Calculated properties

Crystal  Space group  Case  measured  Functional  Remark  Computed minimum direct energy gap [eV]
Pb₂ZnI₆  P3̄1m  -  -  evGW0@r2SCAN  -  3.683
rock-salt InN  Fm-3m  -0.8% biaxial strain in the (110) plane  unstrained InN (P63mc): band gap = 0.71 eV (10 K)  SOGGA  doubtful: the gap is so narrow that the bands may be crossed or inverted  0.937
MoN₂  P6₃/mmc  -1.2% uniaxial strain along [11-20]  -  MN12-L  -  1.295
Y₂PbSnO₆  R3̄  -  -  DFT-HSE06  -  4.453